Calculated properties

Task: estimate the SevenNet-l3i5 (machine-learned potential) result for tetragonal ordered ZnS0.8Te0.2 [I-4m2] (biaxially strained by -3% in the (001) plane).
Answer: volume per atom 21.4 Å³ per atom

Q: What does r2SCAN meta-GGA give for tetragonal Nb2Hf3O10 [I4/mmm]?
A: The heat of formation is -3.33 eV atom⁻¹.

Task: estimate the DFT (PBEsol) result for double perovskite Pb2ScSbO6.
Answer: theoretical band gap 2.67 eV

Task: estimate the DFT (PBE) result for a sheet of TaWTe4 (biaxially strained in plane by +1.5%).
Answer: nearest-neighbor distance averaged over all atoms 2.789 Å, out-of-plane distance between the outermost atoms 4.260 Å, shortest Ta–X distance (X in the first shell) 2.776 Å and longest Ta bond length in the first coordination shell 2.979 Å

Q: What does PET-OMat-S (machine-learned potential) give for CuAu-ordered Ga0.5Al0.5N (-2% uniaxial strain parallel to [001])?
A: The volume per atom is 11.1 Å³ per atom.

Q: What does PBE+U give for orthorhombic Cr2Mg4O7 [Cmce]?
A: The maximum spin magnetic moment on a single atom is 2.890 μB.

Q: What does DFT (PBE) give for vacancy-ordered double perovskite WCs2Cl6 [Fm-3m]?
A: The DOS near E_F (about ±0.2 eV) is 1.470 states/eV per atom, the Voigt–Reuss–Hill shear modulus is 4.27 GPa, the Young's modulus (Voigt–Reuss–Hill average) is 11.05 GPa, the stiffness matrix element C11 is 13.38 GPa, the stiffness matrix element C12 is 6.69 GPa and the stiffness matrix element C44 is 5.03 GPa.

Q: What does r2SCAN meta-GGA give for orthorhombic Ga4P2AsSb [Amm2] (-3% uniaxial strain parallel to [100])?
A: The theoretical smallest direct gap is 0.253 eV.

Task: estimate the DFT (PBE) result for rhombohedral GaSb [R-3m].
Answer: DOS near E_F (about ±0.2 eV) 0.510 states/eV per atom and avg. Fermi velocity v_F 12.89 10⁵ m/s

Task: estimate the DFT-LDA result for monoclinic Zn2MgO3 [C2/m] (-0.8% uniaxial strain parallel to [100]).
Answer: strain energy E_s 0.448 meV/atom and σ (uniaxial, tension positive) -1.924 GPa

Task: estimate the DFT (PBEsol) result for orthorhombic AlY3N4 [Cmmm] (Immm ordering, 42% unlike pairs).
Answer: theoretical band gap 0.31 eV

Task: estimate the DFT-LDA result for monoclinic AlSb [Cm] (starting from the P1 structure).
Answer: DOS near E_F (about ±0.2 eV) 0.480 states/eV per atom

Task: estimate the rev-vdW-DF2 result for trigonal ordered In0.25Ga0.75Se [P3m1].
Answer: hole conductivity effective mass (directional harmonic mean) 0.140 m_0

Task: estimate the DFT (PBE) result for w-BN (remark: without LO-TO splitting).
Answer: highest Γ-point phonon frequency 1111 cm⁻¹
Experiment gives BN (hexagonal, AA' stacking, P63/mmc) a highest zone-centre phonon of 1366 cm⁻¹ (Raman spectroscopy).

Task: estimate the rigid-ion Morse (force field) result for orthorhombic GeSi2O6 [C222] (biaxially strained by +2.4% in the (001) plane).
Answer: strain energy E_s 6.825 meV/atom and mean biaxial stress (tension positive) 3.038 GPa

Task: estimate the DFT (PBE) result for cubic HgNi3C [Pm-3m].
Answer: heat of formation 0.09 eV atom⁻¹

Q: What does DFT (PBE) give for monoclinic MnAgAsS3 [Cc] (in the AgHgAsS3 lattice)?
A: The nearest-neighbor distance averaged over all atoms is 2.379 Å and the average Mn-site bond length (4 nearest neighbors) is 2.455 Å.

Task: estimate the PBE+D3(BJ) result for trigonal ordered Ti0.5Zr0.5S2 [P3m1] (-1.5% uniaxial strain parallel to [11-20]).
Answer: lowest q = 0 optical phonon frequency ν_opt (minus sign if imaginary) 17.75 cm⁻¹

Task: estimate the MACE-MPA-0 (machine-learned potential) result for monoclinic SnHfS4 [Pc].
Answer: heat of formation -0.80 eV atom⁻¹

Q: What does DFT (PBE) give for cubic Si4GeC3 [P-43m] (biaxially strained by -1% in the (001) plane)?
A: The strain energy E_s is 2.259 meV/atom and the mean biaxial stress (tension positive) is -2.909 GPa.

Q: What does DFT (PBEsol) give for tetragonal Ta2LaAgO7 [P4/mmm]?
A: The m_e* is 0.59 m_0.

Task: estimate the DFT (PBE) result for YScGaN3 [I4mm].
Answer: m_e* 0.17 m_0

Q: What does HSE06 hybrid DFT give for gamma-CuBr [F-43m]?
A: The theoretical band gap is 2.22 eV.
In experiments on CuBr (F-43m), the band gap is 2.94 eV (298 K).

Q: What does GFN1-xTB (tight binding) give for monoclinic ordered Hf0.25Ti0.75O2 [C2/m] (-1.5% uniaxial strain parallel to [010])?
A: The volume per atom is 9.6 Å³ per atom.